crystal	symmetry	case	theory	result	observed
LaZnPO	P4/nmm	-	AMSET without the carriers' screening of phonons (r2SCAN's bands fitted to HSE06's, with spin-orbit coupling)	Fröhlich scattering fraction for holes in the impurity-free crystal at 600 K 97 %; best-to-worst-axis S²σ ratio at 600 K from AMSET, at the hole concentration that maximises the best-axis S²σ 15.3; maximum p-type power factor along the best axis at 600 K from AMSET 17.1 μW/(cm K²); hole conductivity σ_p from AMSET (10¹⁹ holes/cm³, 600 K) 18 S/cm; μ_h (p = 10¹⁹ cm⁻³, 600 K, AMSET) 11 cm²/(V s)	-
perrierite-type Sr₄Ti₅Si₄O₂₂	#12	-	r2SCANh	atomic volume 12 Å^3/atom	volume 12.09 Å³/atom (diffraction)
Ag2HgGeS4	Pc	-	perturbation theory (r2SCAN)	clamped-ion permittivity ε_∞ used for AMSET transport calculations 7.3	-
rhombohedral Pt₂Te₂Se	#166	-	r2SCAN, from the elastic constants	longitudinal sound velocity v_l (polycrystalline average) 2.50 km/s; S-wave velocity V_S of the polycrystalline aggregate 1.43 km/s; Debye temperature θ_D calculated from elastic constants 142 K	-
tetragonal Cs₃Sn₂I₇	#139	-	r2SCAN+rVV10, averaged at 300 K	average effective mass of holes 0.13 m_e	-
monoclinic HfTeO₅	#14	wavelength: 193, thickness: 2000, diameter: 80, bias: 5, gap: HSE06, bands: semilocal	a photodiode's simulation (drift-diffusion, with HSE06's gap and AMSET on r2SCAN's bands)	photodiode cut-off frequency 2.35 GHz; quantum efficiency at a wavelength of 193 nm 100 %; bandwidth-efficiency product 2.35 GHz; saturation photocurrent per unit area 254.8 A/cm²	-
orthorhombic NaGdTi₂O₆	#31	-	derived from displacements and Berry phases for the dielectric response (r2SCAN+U)	mean infrared-active phonon frequency 160 cm-1	-
monoclinic Fe₄Ti₂O₉	#9	-	Meep, on r2SCAN+U with the gap of HSE06	WGP extinction ratio at 365 nm 6.3 dB; optical transmission through the wire-grid polarizer (WGP) at 365 nm 83 %	-
monoclinic AgGa₃As₂Se₂	#5	-	r²SCAN	D_calc 5.43 g/cm3; energy above the convex hull of competing phases 66 meV atom⁻¹; E_coh per atom 3.20 eV per atom	-
tetragonal Ti₅Te₄	#87	-	r2SCAN+rVV10	maximum local moment m_max 1.07 μB; μ_0M_s 0.00 T; modulus of the electron spin polarization P(E_F) 0.00 %; min(E_non-FM) − E_FM -27 meV per magnetic atom	-
tetragonal BeCdGe₂P₄	#82	-	strained cells' levels (r2SCAN, without spin-orbit coupling)	valence-band deformation potential 2.4 eV	-
Y3AlC	Pm-3m	(100) surface	r²SCAN	E_surf 1.2 J/m2	-
trigonal KV₂I₆	#162	-	HSE	calculated bandgap 0.0 eV	-
(101) monoclinic In₃AsP₂ surface	#9	-	r2SCAN+rVV10	E_surf 0.8 J/m2	-
monoclinic VB₂O₄	#14	temperature: 300	r2SCAN+U	four-phonon scattering fraction for heat-carrying modes at 300 K from the Boltzmann transport equation with r2SCAN+U 5.2 %; MFP above which phonons contribute half of κ_L at 300 K from the Boltzmann transport equation with r²SCAN+U 40.0 nm	-
monoclinic BaWN₃	#14	-	r²SCAN	D_calc 7.19 g/cm3; energy above the convex hull of competing phases 37 meV atom⁻¹; E_coh per atom 5.67 eV per atom	-